Simulation summary

- half-Heusler HfPdSn, under an applied pressure of 1.5 GPa: DFT (r2SCAN) lattice parameter a 6.296 Å, ρ 10.74 g/cm3, mean nearest-neighbour (NN) spacing 2.726 Å, shortest Pd nearest-neighbour distance 2.726 Å, first-shell Pd bond distance (max.) 2.726 Å, ΔV/V$_{0}$ -1.062 %; vs measured: HfPdSn (F-43m) at ambient pressure: a = 6.299 Å (diffraction)
- Cs$_{2}$Cd$_{2}$SPo$_{2}$ [#12], +3% axial strain in the [001] direction: hybrid DFT (HSE06) lattice parameter a 15.05 Å, unit cell dimension b 4.761 Å, unit-cell parameter c 9.482 Å, ρ 5.467 g/cm3, mean nearest-neighbour (NN) spacing 2.909 Å, shortest Cs nearest-neighbour distance 3.456 Å
- LaSc$_{3}$ [#187]: DFT (r2SCAN) lattice parameter a 3.437 Å, unit-cell parameter c 10.82 Å, ρ 4.106 g/cm3, mean nearest-neighbour (NN) spacing 3.258 Å
- CsRbSbF$_{5}$ [#38], (100) in-plane biaxial strain of +1.6%: DFT (r2SCAN) lattice parameter a 6.873 Å, unit cell dimension b 6.662 Å, unit-cell parameter c 14.38 Å, ρ 4.388 g/cm3, mean nearest-neighbour (NN) spacing 2.277 Å, shortest Rb nearest-neighbour distance 2.786 Å
- MgHg$_{2}$ZnTe$_{4}$ [#156]: hybrid DFT (HSE06) lattice parameter a 4.544 Å, unit-cell parameter c 14.94 Å, ρ 6.226 g/cm3, mean nearest-neighbour (NN) spacing 2.767 Å, shortest Te nearest-neighbour distance 2.675 Å, first-shell Te bond distance (max.) 2.836 Å
- Cd$_{2}$Hg$_{2}$SeS$_{2}$Te [#6], -2% axial strain in the [010] direction: DFT (r2SCAN) lattice parameter a 7.112 Å, unit cell dimension b 4.256 Å, unit-cell parameter c 7.569 Å, ρ 6.499 g/cm3, mean nearest-neighbour (NN) spacing 2.606 Å, shortest Te nearest-neighbour distance 2.789 Å
- In2Ga2AlAs5 [I-4m2]: hybrid DFT (HSE06) lattice parameter a 4.130 Å, unit-cell parameter c 29.36 Å, ρ 5.111 g/cm3, mean nearest-neighbour (NN) spacing 2.507 Å, shortest Ga nearest-neighbour distance 2.481 Å, first-shell Ga bond distance (max.) 2.488 Å
- antiperovskite Y$_{3}$AlC: DFT-PBEsol lattice parameter a 4.838 Å, ρ 4.483 g/cm3, mean nearest-neighbour (NN) spacing 2.619 Å; vs measured: a = 4.878 Å (cubic antiperovskite)